Computed values

[DFT-r2SCAN] Li₂Mn₂BiO₆ [C2/m]: magnetic moment = 0.64 μB per atom
[DFT-PBE] Zr₃Te₂S [R32], (0001)-plane biaxial strain: +0.8%: lattice constant a = 6.439 Å, lattice constant c = 11.18 Å, density = 6.963 g/cm³, mean distance to the nearest neighbour = 2.813 Å, shortest distance from Zr to its first shell of neighbours = 2.793 Å, longest distance from Zr to its first shell of neighbours = 2.890 Å
[DFT-PBE] delta-HfN, at 5 GPa: theoretical band gap = 0.00 eV; vs experiment: HfN (Fm-3m) at ambient pressure: band gap = 0 eV (a metal, no gap)
[DFT-PBE] TlGaSeTe [Fmmm]: hole mass (harmonic mean over directions) = 0.500 m_e
[DFT (LDA)] sudovikovite (PtSe₂) (remark: without LO-TO splitting): highest zone-center phonon = 218 cm⁻¹
[vdW-DF-cx] BN [Fmm2], uniaxial [010] strain of +2%: lowest optical phonon at the zone centre (negative if imaginary) = 703.4 cm⁻¹
[DFT-r2SCAN] CoAl₃ [P4/mmm]: lowest optical phonon at the zone centre (negative if imaginary) = 120.8 cm⁻¹
[SevenNet-0 (machine-learned potential)] Hf₅CN₄ [R-3m], (0001)-plane biaxial strain: +0.75%: volume = 11.9 Å³ per atom
[Stillinger-Weber (force field)] zinc-blende GaN: shear modulus (Hill average) = 105.6 GPa, Young's modulus (Hill average) = 270.6 GPa, energy relative to the wurtzite structure = 0.00 meV/atom, Poisson's ratio (Hill average) = 0.281, Vickers hardness (empirical estimate) = 15.95 GPa, longitudinal speed of sound in a polycrystal = 7.567 km/s; vs experiment: Knoop hardness = 1830 kgf/mm², or 17.95 GPa (zincblende); GaN (F-43m): Young's modulus = 293 GPa (film, Berkovich nanoindentation); GaN (P63mc): Poisson's ratio = 0.183 (298 K); GaN (wurtzite, P63mc): shear modulus = 121 GPa (single crystal, indentation), longitudinal speed of sound = 8 km/s
[DFT-PBE] BaCoSO [Cmcm], spins alternating (001) planes: largest spin moment on one atom = 1.984 μB; vs experiment: BaCoSO (orthorhombic, BaZnSO type, Cmcm): ordered moment = 3.017 μB (single crystal, for Co, 100 K, neutron Laue diffraction refinement)
[PBE+U] Cu2CdHfO4 [P4mm]: theoretical band gap = 0.00 eV
[DFT-PBE] ordered Ge₀.₇₅Si₀.₂₅ [P6₃mc]: formation energy = 0.03 eV per atom